First-principles data

DFT-PBEsol run on CdBeSSe (P3m1) finished: Debye characteristic temperature from elastic data = 283.4 K
DFT-PBEsol run on LaZnSi (Cmcm) finished: Debye characteristic temperature from elastic data = 380.0 K
MACE-MPA-0 (machine-learned potential) run on Ti₂Ba₂PN₃ (Imma) finished: Debye characteristic temperature from elastic data = 341.7 K
DFT-PBEsol run on ScYRb₂S₄ (P3̄m1) finished: Debye characteristic temperature from elastic data = 324.0 K
PET-OMat-S (machine-learned potential) run on PtZr₅ (Cmmm) finished: Debye characteristic temperature from elastic data = 185.5 K
DFT-PBEsol run on Hg₂MgSe₃ (Cm) finished: Debye characteristic temperature from elastic data = 160.7 K
DFT-HSE06 run on Al₄AgCuNi₆ (I4/mmm) finished: Debye characteristic temperature from elastic data = 429.6 K
DFT-PBEsol run on MgHgZnS3 (Imm2) finished: Debye characteristic temperature from elastic data = 247.2 K, hole effective mass (harmonic mean over directions) = 0.361 mₑ
DFT-PBEsol run on ScHfAg (Pnma) finished: Debye characteristic temperature from elastic data = 242.0 K
DFT-r2SCAN run on ZnBe₃Te₃S (R3m) finished: Debye characteristic temperature from elastic data = 342.9 K
DFT-HSE06 run on TaNbNiSi2 (Cm) finished: Debye characteristic temperature from elastic data = 535.6 K
DFT-PBEsol run on Zn₃Pd₂Sr₂ (C2/m) finished: Debye characteristic temperature from elastic data = 239.3 K
DFT-r2SCAN run on SnTiBa₂O₆ (Fm3̄m) finished: Debye characteristic temperature from elastic data = 559.6 K
DFT-PBEsol run on Ga₅AgCa₂ (Cmcm) finished: Debye characteristic temperature from elastic data = 301.7 K
DFT-r2SCAN run on ZrSeS (Imma) finished: Debye characteristic temperature from elastic data = 280.8 K
MACE-MPA-0 (machine-learned potential) run on La2PbO5 (Pbam) finished: Debye characteristic temperature from elastic data = 342.6 K
PET-OMat-S (machine-learned potential) run on PbHgTe₂ (P4/mmm) finished: Debye characteristic temperature from elastic data = 141.3 K
DFT-PBEsol run on Ag₃Pd₅ (Cmmm) finished: Debye characteristic temperature from elastic data = 284.8 K
DFT-r2SCAN run on Pb₂SrTe₂Se (Immm) finished: Debye characteristic temperature from elastic data = 188.9 K
DFT-PBEsol run on Ga₂AuPt (Pmc2₁) finished: Debye characteristic temperature from elastic data = 234.4 K
PET-OMAD-S (machine-learned potential) run on ScSbS₂ (C2/c) finished: Debye characteristic temperature from elastic data = 221.2 K
DFT-PBEsol run on CoLa₄Cl₅ (C2/m) finished: Debye characteristic temperature from elastic data = 154.1 K
DFT-PBEsol run on Cd₃Mg₂S₄Te (R3m) finished: Debye characteristic temperature from elastic data = 223.0 K
DFT-PBEsol run on Bi₄Sc₂Ba₃ (C2/m) finished: Debye characteristic temperature from elastic data = 140.6 K
DFT-r2SCAN run on SiC (P4₂/mnm) finished: Debye characteristic temperature from elastic data = 1073 K [lab value: SiC (3-layer polytype, F-43m): Debye temperature = 1110 K (calorimetric, T→0 limit from published cryogenic heat capacities)]
DFT-PBEsol run on Pt₂ThSi₂ (Fmmm) finished: Debye characteristic temperature from elastic data = 269.2 K
DFT-PBEsol run on HfNbNiSi2 (C2/m) finished: Debye characteristic temperature from elastic data = 467.8 K
SevenNet-l3i5 (machine-learned potential) run on PbZn₃S₄ (Pm3̄m) finished: Debye characteristic temperature from elastic data = 289.7 K
DFT-r2SCAN run on In₂ScCu₃O₆ (C2/m) finished: Debye characteristic temperature from elastic data = 374.1 K
DFT-PBEsol run on Ag₂KRbTe₂ (P3̄m1) finished: Debye characteristic temperature from elastic data = 182.6 K
DFT-PBEsol run on Ba6Mg5Ag (Cmmm) finished: Debye characteristic temperature from elastic data = 157.0 K
PBEsol+D3(BJ) run on AgSrBaSbO₆ (I4̄) finished: Debye characteristic temperature from elastic data = 352.3 K